[r²SCAN+SOC] BaZrN2 (R-3m): density of states within about 0.2 eV of the Fermi level = 0.075 states/eV per atom
[PET-OMat-S (machine-learned potential)] Ni5CuIn9 (P31m): lowest optical phonon at the zone centre (negative if imaginary) = 40.09 cm⁻¹
[PET-MAD-S 1.6 (machine-learned potential)] VC (P63/mmc), started as wurtzite: formation energy = -0.5 eV per atom; vs experiment: VC (Fm-3m): formation enthalpy -101 kJ/mol (298 K)
[rVV10] C12H36Cl12O6S6Tc3 (P-1): volume = 13 Å³ per atom
[PBEsol] RuCo2NiAl2 (P3m1), at p = 7.5 GPa: magnetic moment = 0.3 μB per atom
[r²SCAN+D3(BJ)] Sc2Bi2Sb2Te9 (Cm), at p = 4 GPa: lattice constant a = 20.00 Å, lattice constant b = 4.139 Å, lattice constant c = 13.90 Å, density = 7.050 g/cm³, mean distance to the nearest neighbour = 2.903 Å, shortest distance from Sc to its first shell of neighbours = 2.871 Å
[PBEsol] ScHf2N3 (P-3m1): elastic constant C33 = 464.2 GPa, elastic constant C44 = 196.0 GPa, Poisson's ratio (Hill average) = 0.218, longitudinal speed of sound in a polycrystal = 6.753 km/s, transverse speed of sound in a polycrystal = 4.056 km/s, elastic Debye temperature = 595.2 K
[r2SCAN] V5S8 (C2/m), +1% biaxial strain in the (100) plane: volume = 18 Å³ per atom
[optB88-vdW] FeRuPt4Ni4 (P4mm): density of states within about 0.2 eV of the Fermi level = 1.444 states/eV per atom, spin polarisation near the Fermi level = -35.26 %, largest spin moment on one atom = 2.747 μB
[PBEsol] NaLaCo4O8 (F-43m): volume = 11 Å³ per atom
[r2SCAN] Bi3SbS3 (P21/m), ε_biax = +1% in the (100) plane: longest distance from Sb to its first shell of neighbours = 3.453 Å, strain normal to the (100) plane = -0.867 %
[PBEsol] Cd2Zn3SeSTe3 (Cm): volume = 27 Å³ per atom
[optPBE-vdW] Co3AuNi4 (Cm) (remark: doubtful: it includes the strain energy of another functional's geometry): formation energy = 0.1 eV per atom
[HSE06+D3] C14H24Ge2 (C2/m): computed band gap = 5.7 eV
[BEEF-vdW] ordered Mg0.625Cd0.375 (Cmmm), constrained to the Mg5Ag3 lattice: computed band gap = 0.0 eV
[SOGGA11] Ni4CuSn2Sb (I4/mmm): computed band gap = 0.0 eV
[LDA] Ba2Tl2O5 (Ima2): computed band gap = 0.0 eV
[LAK] FeAg3F7 (Cmmm), sheared by +5.4% between the [100] and [001] axes: density of states within about 0.4 eV of the Fermi level = 0.334 states/eV per atom, spin polarisation near the Fermi level = 62.45 %, largest spin moment on one atom = 4.285 μB
[MVS] C11H24Cl6Ga2Te2 (P-1): electron effective mass = 2.94 electron masses
[r2SCAN] BaAg2SiTe3Se (Cmm2): volume = 31 Å³ per atom
[PBEsol] MoAl5 (P321): formation energy = -0.2 eV per atom
[r2SCAN] Ni5Ge (C2/m), on the lattice of Pd5Ge: magnetic moment = 0.5 μB per atom
[MACE-MPA-0 (machine-learned potential)] ZnAuSb (P63mc): formation energy = -0.1 eV per atom
[LDA] UPtSb (P63/mmc): formation energy = -0.4 eV per atom
[MS0] PbZn4Se5 (I-4m2): formation energy = -0.6 eV per atom
[PBEsol] Co5Al (P-62m), ε_biax = +2% in the (0001) plane: density of states within about 0.2 eV of the Fermi level = 1.235 states/eV per atom, spin polarisation near the Fermi level = -61.71 %, largest spin moment on one atom = 1.426 μB, magnetocrystalline anisotropy (positive for an easy axis) = 0.041 meV/atom, magnetocrystalline anisotropy per volume (positive for an easy axis) = 0.592 MJ/m³, orbital moment of the most magnetic element = 0.075 μB
[GW (G₀W₀@PBEsol)] PPbF7 (P-1): computed smallest direct gap = 8.492 eV
[HISS+SOC] TiNb5NiPt (Pmm2): computed band gap = 0.0 eV
[GAM] BiNiO3 (R3c), under uniaxial strain of +1% in the [0001] direction: computed band gap = 0.0 eV; vs experiment: unstrained BiNiO3 (triclinic distorted perovskite, P-1): band gap 1.1 eV (powder, soft X-ray emission and absorption)
[HSE12s+SOC] Ta6FeP2 (P-62m), +1.12% shear strain between [1-100] and [11-20]: density of states within about 0.2 eV of the Fermi level = 0.558 states/eV per atom, energy relative to the unstrained cell = 0.626 meV/atom, shear stress = 1.214 GPa
[LDA] Ba2TlSbO6 (R-3): lowest optical phonon at the zone centre (negative if imaginary) = 35.67 cm⁻¹
[rVV10] C7H7NO3Se (P-1) (remark: without LO-TO splitting): highest zone-center phonon = 3144 cm⁻¹